* monoclinic ordered Sb₂Se₂Te₀.₅S₀.₅ (P2/m): LDA shear modulus (Hill average) 28.21 GPa, Young's modulus (Hill average) 70.15 GPa, highest zone-centre vibration of the computed cell 203.9 cm⁻¹, energy of mixing from Sb2Se2Te and Sb2Se2S in the R-3m structure 20.97 meV/atom, Poisson's ratio (Hill average) 0.243
* rhombohedral potassium thioantimonite (K₃SbS₃) (R3m): GGA-PBEsol shear modulus (Hill average) 4.25 GPa, Young's modulus (Hill average) 11.65 GPa, elastic constant C11 19.74 GPa, elastic constant C12 6.15 GPa, elastic constant C13 15.74 GPa
* orthorhombic BrCs₂I₃Mg (Immm): GGA-PBEsol shear modulus (Hill average) 5.65 GPa, Young's modulus (Hill average) 15.00 GPa, highest zone-centre vibration of the computed cell 186.6 cm⁻¹, energy of mixing from Cs2MgBr4 and Cs2MgI4 in the I4/mmm structure -5.067 meV/atom, Poisson's ratio (Hill average) 0.328, longitudinal speed of sound in a polycrystal 2.274 km/s
* cubic In₅Sr (F4̄3m): PET-OMAD-S (machine-learned potential) shear modulus (Hill average) 8.81 GPa, Young's modulus (Hill average) 24.59 GPa, elastic constant C11 55.77 GPa, elastic constant C12 30.58 GPa, elastic constant C44 6.92 GPa, Poisson's ratio (Hill average) 0.395
* rhombohedral Cl₆Cu₂Ge (R3̄): PET-OMat-S+D3(BJ) (machine-learned potential) shear modulus (Hill average) 14.19 GPa, Young's modulus (Hill average) 34.58 GPa, elastic constant C11 54.60 GPa, elastic constant C12 21.23 GPa, elastic constant C13 2.09 GPa, elastic constant C33 35.11 GPa
* CsMg2GaSe4 (I-42m): PET-OMAD-S (machine-learned potential) shear modulus (Hill average) 8.64 GPa, Young's modulus (Hill average) 23.98 GPa, Poisson's ratio (Hill average) 0.388, longitudinal speed of sound in a polycrystal 3.356 km/s, transverse speed of sound in a polycrystal 1.433 km/s, elastic Debye temperature 158.8 K
* tetragonal AgPd₈ (I4/mmm): EAM (force field) shear modulus (Hill average) 45.92 GPa, Young's modulus (Hill average) 127.1 GPa, elastic constant C11 257.7 GPa, elastic constant C12 125.2 GPa, elastic constant C13 165.8 GPa, elastic constant C33 219.3 GPa
* monoclinic AlIn₃N₆Sc₂ (C2/m): PET-OMAD-S (machine-learned potential) shear modulus (Hill average) 105.5 GPa, Young's modulus (Hill average) 267.3 GPa, Poisson's ratio (Hill average) 0.267, longitudinal speed of sound in a polycrystal 7.073 km/s, transverse speed of sound in a polycrystal 3.991 km/s, elastic Debye temperature 587.4 K
* monoclinic ordered AlSe₀.₂₅S₀.₇₅ (Cm): MACE-MPA-0+D3(BJ) (machine-learned potential) shear modulus (Hill average) 23.07 GPa, Young's modulus (Hill average) 58.51 GPa, Poisson's ratio (Hill average) 0.268
* Y3ScC2S2 (P3m1): PET-OMat-S (machine-learned potential) shear modulus (Hill average) 72.63 GPa, Young's modulus (Hill average) 178.0 GPa, elastic constant C11 202.2 GPa, elastic constant C12 60.66 GPa, elastic constant C13 55.08 GPa, elastic constant C33 227.6 GPa
* monoclinic ordered GaP₀.₈Sb₀.₂ (Cm): PET-OMAD-S (machine-learned potential) shear modulus (Hill average) 39.40 GPa, Young's modulus (Hill average) 99.78 GPa, highest zone-centre vibration of the computed cell 364.2 cm⁻¹, Poisson's ratio (Hill average) 0.266, Vickers hardness (empirical estimate) 5.949 GPa, longitudinal speed of sound in a polycrystal 5.191 km/s
* orthorhombic AsBiCaMgSr (Cmc2₁): PET-OMAD-S (machine-learned potential) shear modulus (Hill average) 22.22 GPa, Young's modulus (Hill average) 55.15 GPa, Poisson's ratio (Hill average) 0.241, longitudinal speed of sound in a polycrystal 3.647 km/s, transverse speed of sound in a polycrystal 2.131 km/s, elastic Debye temperature 227.5 K
* orthorhombic PtSSi (Pca2₁): SevenNet-0+D3(BJ) (machine-learned potential) shear modulus (Hill average) 34.51 GPa, Young's modulus (Hill average) 96.87 GPa, Poisson's ratio (Hill average) 0.403, longitudinal speed of sound in a polycrystal 4.912 km/s, transverse speed of sound in a polycrystal 1.976 km/s, elastic Debye temperature 264.5 K
* tetragonal PdV₂ (P4/nmm): PET-OMat-S (machine-learned potential) shear modulus (Hill average) 44.54 GPa, Young's modulus (Hill average) 123.1 GPa, elastic constant C11 225.1 GPa, elastic constant C12 151.7 GPa, elastic constant C13 148.7 GPa, elastic constant C33 211.9 GPa
* orthorhombic Co₂FeMn₃Ni₂ (C222): PET-OMat-S (machine-learned potential) shear modulus (Hill average) 102.2 GPa, Young's modulus (Hill average) 258.6 GPa, highest zone-centre vibration of the computed cell 274.8 cm⁻¹, energy of mixing from Mn2CoNi and Fe2CoNi in the I-4m2 structure 11.49 meV/atom, Poisson's ratio (Hill average) 0.265, longitudinal speed of sound in a polycrystal 6.123 km/s
* monoclinic C₄Hf₂Ta₃V (C2): PET-MAD-S 1.6 (machine-learned potential) shear modulus (Hill average) 131.4 GPa, Young's modulus (Hill average) 325.4 GPa, highest zone-centre vibration of the computed cell 721.2 cm⁻¹, energy of mixing from HfV2C2 and HfTa2C2 in the Immm structure 17.13 meV/atom, Poisson's ratio (Hill average) 0.238, longitudinal speed of sound in a polycrystal 5.518 km/s
* tetragonal ordered Ga₀.₂Al₀.₈As (I4̄): MACE-MPA-0 (machine-learned potential) shear modulus (Hill average) 34.89 GPa, Young's modulus (Hill average) 91.49 GPa, Poisson's ratio (Hill average) 0.311, Vickers hardness (empirical estimate) 5.268 GPa, longitudinal speed of sound in a polycrystal 5.705 km/s, transverse speed of sound in a polycrystal 2.987 km/s
* tetragonal Br₂Cl₄Cs₂Mo (I4/mmm): PET-OMat-S (machine-learned potential) shear modulus (Hill average) 4.19 GPa, Young's modulus (Hill average) 10.77 GPa, elastic constant C11 16.85 GPa, elastic constant C12 4.26 GPa, elastic constant C13 5.95 GPa, elastic constant C33 10.23 GPa
* K2Tl3InI6 (C2): GGA-PBEsol shear modulus (Hill average) 6.53 GPa, Young's modulus (Hill average) 17.23 GPa, Poisson's ratio (Hill average) 0.320, longitudinal speed of sound in a polycrystal 2.167 km/s, transverse speed of sound in a polycrystal 1.115 km/s
* Pt8Pd2ZnHg (I4/mmm): MACE-MPA-0 (machine-learned potential) shear modulus (Hill average) 54.67 GPa, Young's modulus (Hill average) 150.5 GPa, elastic constant C11 247.7 GPa, elastic constant C12 178.0 GPa, elastic constant C13 180.6 GPa, elastic constant C33 257.2 GPa
* rhombohedral ordered In₀.₁₂₅Al₀.₈₇₅As₀.₆₂₅P₀.₃₇₅ (R3m): PET-OMat-S+D3(BJ) (machine-learned potential) shear modulus (Hill average) 39.00 GPa, Young's modulus (Hill average) 99.65 GPa, elastic constant C11 133.4 GPa, elastic constant C12 48.14 GPa, elastic constant C13 40.35 GPa, elastic constant C33 147.2 GPa
* CdBeSSe (P-4m2): PET-MAD-S 1.6 (machine-learned potential) shear modulus (Hill average) 30.58 GPa, Young's modulus (Hill average) 79.83 GPa, elastic constant C11 113.7 GPa, elastic constant C12 28.61 GPa, elastic constant C13 56.03 GPa, elastic constant C33 110.4 GPa
* L12 ZrAl3 (Pm-3m): PET-OMAD-S (machine-learned potential) shear modulus (Hill average) 58.13 GPa, Young's modulus (Hill average) 145.0 GPa, elastic constant C11 154.5 GPa, elastic constant C12 65.89 GPa, elastic constant C44 69.73 GPa, Poisson's ratio (Hill average) 0.247 [lab value: ZrAl3 (tetragonal, I4/mmm): Young's modulus 196 GPa; ZrAl3 (I4/mmm): Poisson's ratio 0.19 (single crystal)]
* hexagonal ordered Cd₂PdGa₀.₅Al₀.₅ (P6̄m2): SevenNet-l3i5 (machine-learned potential) shear modulus (Hill average) 15.57 GPa, Young's modulus (Hill average) 43.94 GPa, elastic constant C11 124.9 GPa, elastic constant C12 94.99 GPa, elastic constant C13 58.04 GPa, elastic constant C33 96.60 GPa